We ran OFR2 on Mn2CoNi (Cmmm) (remark: doubtful: it includes the strain energy of another functional's geometry) and found that its formation energy is 0.04 eV/atom.
When Pt<sub>5</sub>Sn<sub>2</sub> (No. 123) is calculated with HSE06, the density of states within about 0.2 eV of the Fermi level is 0.162 states/eV per atom.
We ran PBEsol on Mg2PN3 (Cmc21) (+0.75% uniaxial strain along [001]) and found that its onset of strong absorption (10 per μm) is 4.928 eV, its reflectance at 589 nm is 13.63 %, its refractive index at 589 nm is 2.171, its extinction coefficient at 589 nm is 0.000, its refractive index at 193 nm is 2.569 and its extinction coefficient at 193 nm is 0.943.
When NbNi<sub>2</sub> (No. 227) is calculated with r2SCAN, the formation energy is -0.16 eV/atom.
When 2H delafossite copper(I) aluminate (+4.5% shear, axes [1-100] and [0001]) is calculated with TASK, the calculated smallest direct gap is 3.261 eV.
We ran rev-vdW-DF2 on WSSe (No. 6) (+2.25% axial strain in the [001] direction) and found that its calculated smallest direct gap is 1.205 eV. Measurements on WSSe (alloy, P63/mmc) find an optical gap of 1.77 eV (1 layer, micro-photoluminescence peak).
We ran SCAN on Bi<sub>5</sub>As<sub>4</sub>Se (No. 71) (remark: doubtful: it includes the strain energy of another functional's geometry) and found that its formation energy is 0.04 eV/atom.
We ran HSE06 on Ca2ZnNSb (P21/m) (+0.5% biaxial strain in the (100) plane) and found that its calculated band gap is 0.91 eV.
We ran r2SCAN+D3(BJ) on VRh<sub>8</sub> (No. 139) and found that its density of states within about 0.2 eV of the Fermi level is 0.998 states/eV per atom.
When Cs<sub>6</sub>OSe<sub>2</sub> (No. 164) (under 0.5 GPa pressure) is calculated with LDA (remark: doubtful), the hole mass (harmonic mean over directions) is 1.000 m_e.
When 2H-barium nickel trioxide (biaxially strained by +1% in the (0001) plane) is calculated with PBEsol, the calculated smallest direct gap is 1.148 eV.
We ran LDA on SrTiIrGa (F-43m) and found that its hole mass (harmonic mean over directions) is 0.394 m_e.
When HgCdSeTe (Fmm2) is calculated with Stillinger-Weber (force field), the transverse speed of sound in a polycrystal is 1.693 km/s and the elastic Debye temperature is 179.9 K.
When CdAsP (No. 24) is calculated with r2SCAN, the volume is 23.9 Å³/atom.
When Pd<sub>6</sub>AuAl<sub>2</sub> (No. 69) is calculated with PBEsol, the bulk modulus is 184 GPa.
When W<sub>3</sub>VS<sub>6</sub>Se<sub>2</sub> (No. 156) (under 1 GPa pressure) is calculated with rVV10, the magnetic moment is 0.07 μB/atom.